## tetragonal AlInSb2 (space group P-4m2, No. 115)
revTPSS results
remark: doubtful: it includes the strain energy of another functional's geometry
E − E(F-43m ordering): -6.875 meV atom⁻¹

## CsCl-type RuSi (space group Pm-3m)
PBEsol results
isotropic shear modulus μ (Hill approximation): 119.2 GPa
Young's modulus E in the Hill approximation: 312.8 GPa
elastic stiffness c11: 539.1 GPa
elastic stiffness c12: 147.6 GPa
elastic stiffness c44: 84.47 GPa

## trigonal MoNTi (space group P3m1, No. 156)
WC results
remark: doubtful: it includes the strain energy of another functional's geometry
E_f: -0.96 eV/atom

## rhombohedral C2NbSi (space group R3m, No. 160)
AM05 results
E_f: 0.15 eV/atom

## LaNiSn (space group Pnma)
PBE results
unit cell dimension a: 7.811 Å
lattice constant b: 4.742 Å
cell parameter along the c axis: 7.325 Å
experiment: c = 7.552 Å (polycrystal, Debye-Scherrer X-ray diffraction, on the paper's own axes)

## fluorite-type SrCl2 (space group Fm-3m)
PBEsol results
E_f: -2.55 eV/atom
experiment: formation enthalpy -828.4 kJ/mol (298 K)

## orthorhombic NaNO2 (sodium nitrite) (space group Imm2, No. 44)
SCAN results
electron effective mass m*: 2.98 m₀

## monoclinic Pb7SSe3Te3 (space group Cm, No. 8)
PET-OMat-S (machine-learned potential) results
mean atomic volume: 32.1 Å³/atom

## cubic Mo2Rh (space group Fm-3m, No. 225), at a pressure of 3 GPa
PET-OMat-S (machine-learned potential) results
mean atomic volume: 17.6 Å³/atom

## trigonal PtReSe4 (space group P3m1, No. 156), at a pressure of 1.5 GPa
LDA results
net magnetization: 0.14 μB per atom

## hexagonal lanthanum sesquioxide
PBEsol results
static dielectric constant: 26.2
experiment: static permittivity 30 (hexagonal)

## Mg2Ag3In3 (space group P-6m2), +2.4% biaxial strain in the (0001) plane
PBE results
unit cell dimension a: 6.507 Å
cell parameter along the c axis: 4.668 Å
crystallographic density D_x: 6.953 g/cm^3
⟨d_NN⟩: 2.976 Å
distance from magnesium to the closest atom in its first coordination shell: 2.936 Å
maximum first-shell Mg–neighbour separation r_max: 3.255 Å

## monoclinic NiPt3Si4 (space group Pm, No. 6), (001) biaxial strain, ε_∥ = +3%, ε_⊥ = 0
RPBE results
N(E) within ~0.2 eV of E_F: 0.288 states/eV per atom

## monoclinic CdMg2O8Sn5 (space group Pm, No. 6)
HSE06@PBE results
calculated direct band gap: 1.782 eV

## orthorhombic AlGa2N3 (space group Immm, No. 71), -1% uniaxial deformation along [001]
HSE06@PBE results
calculated band-gap energy: 2.58 eV
experiment: AlGa2N3 (alloy, P63mc): band gap 4.09 eV (film, photoluminescence peak)

## Sr3Ti2RuO9 (space group P4/mmm)
MACE-MPA-0 (machine-learned potential) results
E_f: -2.83 eV/atom

## alpha-GeTe (space group R3m), +1.6% biaxial strain in the (0001) plane
PBEsol results
remark: without LO-TO splitting
top zone-centre optical mode: 114 cm-1
experiment: unstrained GeTe (rhombohedral, R3m): highest zone-centre phonon 122 cm⁻¹ (A1 mode, Raman)

## trigonal C3Hf2Ti (space group P-3m1, No. 164)
PET-OMAD-S (machine-learned potential) results
remark: without LO-TO splitting
top zone-centre optical mode: 668 cm-1

## monoclinic Al2Ga3InN6 (space group Cm, No. 8)
B3LYP+D3(BJ) results
calculated direct band gap: 3.318 eV

## rhombohedral AsI3 (arsenous iodide) (space group R-3, No. 148), +0.8% uniaxial deformation along [1-100]
rev-vdW-DF2 results
remark: doubtful
hole effective mass m_h* harmonically averaged over directions: 0.965 m₀

## monoclinic Bi2Ge2SeTe4 (space group Cm, No. 8)
MACE-MPA-0 (machine-learned potential) results
mean atomic volume: 32.7 Å³/atom

## SnGeSi2O8 (space group Cmmm), +1.6% biaxial strain in the (001) plane
PBE results
mean atomic volume: 9.8 Å³/atom

## tetragonal Cu2MgSe2 (space group P-4m2, No. 115)
PBEsol results
lowest Γ-point phonon frequency excluding acoustic modes (imaginary reported as negative): 45.42 cm-1

## In3AlGa2P6 (space group P31m), -2% biaxial strain in the (0001) plane
PBEsol results
unit cell dimension a: 6.774 Å
cell parameter along the c axis: 6.659 Å
crystallographic density D_x: 4.372 g/cm^3
⟨d_NN⟩: 2.389 Å
distance from gallium to the closest atom in its first coordination shell: 2.351 Å
maximum first-shell Ga–neighbour separation r_max: 2.381 Å

## orthorhombic CdMg2O4Sn (space group Pmm2, No. 25)
vdW-DF results
E_f: -1.78 eV/atom

## tetragonal Al2LaO6Sc (space group P4/mmm, No. 123), at a pressure of 10 GPa
PBE results
electron effective mass m*: 0.77 m₀

## LiNbO3 (space group Pna21)
PBEsol results
mean atomic volume: 10.5 Å³/atom
experiment: LiNbO3 (R3c): volume 10.62 Å³/atom (300 K, diffraction)

## pyrochlore yttrium hafnate (space group Fd-3m, No. 227), -2% uniaxial deformation along [001]
r²SCAN results
E_strained − E_unstrained: 4.632 meV atom⁻¹
stress along the uniaxial loading direction (positive for tension): -5.587 GPa

## tetragonal ScTaO4 (scandium orthotantalate) (space group P-4m2, No. 115)
PBE+U results
calculated direct band gap: 2.848 eV

## CsLiClI (space group R3m)
PET-OMAD-S (machine-learned potential) results
mean atomic volume: 32.4 Å³/atom

## GeSi5N8 (space group Pm), -1.5% uniaxial strain along [010]
PET-OMAD-S (machine-learned potential) results
E_strained − E_unstrained: 3.484 meV atom⁻¹
stress along the uniaxial loading direction (positive for tension): -6.848 GPa

## layered α-lithium aluminium oxide, (0001) plane strained biaxially by -1.2%
LDA results
calculated band-gap energy: 6.75 eV